crystal	space group	lab value	functional	remark	formation energy from the elements [eV per atom]
orthorhombic FeAg2	Pnma	-	LDA	doubtful: it includes the strain energy of another functional's geometry	0.31
monoclinic NbSnS4	C2/m	-	rev-vdW-DF2	-	-0.79
InNbO4	P2/c	-	vdW-DF2	doubtful: it includes the strain energy of another functional's geometry	-2.50
hexagonal Sr2NiPd	P6_3/mmc	-	GGA-PBEsol	-	-0.26
rhombohedral Ti4C3Bi	R-3m	-	RPA@r2SCAN	-	-0.73
CaFe5	P6/mmm	-	PET-OMat-S (machine-learned potential)	-	0.16
Y2RuPt3Si4	P-4m2	-	r2SCAN+rVV10	-	-1.16
triclinic Lu4Sc2IrO12	P1	-	GGA-PBEsol	-	-3.01
Ti5Ni3	P4/mmm	-	rev-vdW-DF2	doubtful: it includes the strain energy of another functional's geometry	-0.32
orthorhombic InSb (indium antimonide)	Pmna	InSb (F-43m): formation enthalpy = -0.1767 eV/atom (298 K, tin solution calorimetry)	SevenNet-0 (machine-learned potential)	-	0.07
orthorhombic InGa3AsBi3	Amm2	-	LDA	-	-0.02
tetragonal Fe3Co4Sn	P4/mmm	-	LAK	-	-0.13